formula & symmetry & system & experiment & theory & remark & result \\
\hline
ordered WS$_{0.5}$Se$_{1.5}$ & C2/m, monoclinic & sheet, 1-layer slab & - & LDA & doubtful & electron affinity 3.68 eV \\
1T-vanadium ditelluride & - & sheet, 1-layer slab & VTe2 (P-3m1): work function = 4.7 eV (film, 1 layer, (001) face, 300 K, synchrotron photoemission) & optB86b-vdW & - & vacuum work function 4.70 eV \\
CuTa & R$\bar{3}$m, rhombohedral & - & - & PBEsol & - & V/N 15.0 Å³/atom \\
ordered Mg$_{0.5}$Zn$_{0.5}$O & P3m1, trigonal & - & Mg0.5Zn0.5O (alloy, P63mc): band gap = 4.5 eV (film) & HSE06 & - & calculated E$_g$ 3.50 eV \\
AuK$_3$Ge$_4$ & Pmmn, orthorhombic & - & - & optB88-vdW & doubtful: it includes the strain energy of another functional's geometry & formation enthalpy -0.30 eV atom⁻¹ \\
3R-molybdenum diselenide & - & sheet, N = 3 layers & - & PBE+D3(BJ) & doubtful & electron affinity 4.07 eV \\
CdCl2-type nickel chloride & - & Se-for-Cl substitution, biaxial ε$_∥$ = -2% on (0001), 4.17% Se & - & optB88-vdW & - & net spin magnetisation per cell 23 Bohr magnetons; largest local spin magnetic moment μ$_{spin}$ 1.425 Bohr magnetons \\
WNbSe$_4$ & P$\bar{6}$m2, hexagonal & Bi-for-W substitution, on 1 of 4 sublattice sites & - & PBEsol & doubtful: it includes the strain energy of another functional's geometry & energy of substitution 4.01 eV \\
Al$_4$CuRu (100) & P2$_1$/m, monoclinic & 8.2 Å slab & - & PBE & doubtful: it includes the strain energy of another functional's geometry & surface formation energy 1.54 J/m^2 \\
ordered HgSbSe$_{2.5}$S$_{0.5}$ & - & sheet & - & PBEsol & doubtful & ionization energy 5.58 eV \\
ordered WS$_{0.5}$Se$_{0.5}$Te & P3m1, trigonal & Cl-for-Te substitution (site 1 of 2), on 1 of 8 sublattice sites & - & PET-OMAD-S (machine-learned potential) & doubtful: it includes the strain energy of another functional's geometry & energy of substitution 0.07 eV \\
BiSbSTe$_2$ & - & neutral Sb-on-Te antisite defect (next to 2 Bi and 1 Sb) in a sheet, 20-atom supercell & - & PBEsol & - & thickness between the outermost atoms 7.016 Å; average nearest-neighbor outward relaxation at the defect site -0.080 Å; maximum atomic displacement in the host lattice 0.170 Å \\
HfTi2N3 & I4/mmm & neutral N vacancy (next to 4 Hf and 2 Ti), 30-atom cell & - & PBEsol & - & average nearest-neighbor outward relaxation at the defect site 0.030 Å; maximum atomic displacement in the host lattice 0.050 Å \\
orthorhombic lanthanum tantalate (010) & - & 7.5 Å slab & - & MACE-MPA-0 (machine-learned potential) & - & surface formation energy 0.68 J/m^2 \\
La$_2$BaCl$_8$ (100) & C2/m, monoclinic & 12.6 Å slab & - & PBEsol & - & mean nearest-neighbour (NN) spacing 2.854 Å; film thickness (nucleus to nucleus) 11.86 Å; shortest interatomic distance d$_{min}$ 2.761 Å \\
ordered HfSe$_{1.5}$S$_{0.5}$ & Cm, monoclinic & - & - & PBE+rVV10L & doubtful & electron effective mass m* 0.42 m₀ \\